## cubic copper vanadium sulfide (CuV2S4) [Fd-3m]
SCAN results
unit-cell edge length a: 9.839 Å
measured: a = 9.824 Å (spinel)

## Heusler MnRu2Si
revPBE results
unit-cell edge length a: 5.934 Å
measured: a = 5.887 Å (powder)

## hexagonal NbAu2 intermetallic [P6/mmm]
r2SCAN+D4 results
unit-cell edge length a: 4.649 Å
length of lattice vector c: 2.736 Å
measured: a = 4.61, c = 2.72 Å (diffraction)

## orthorhombic B6Ca10Ge16O51 [Pba2]
BLYP results
unit-cell edge length a: 15.444 Å
unit-cell edge length b: 26.953 Å
length of lattice vector c: 4.820 Å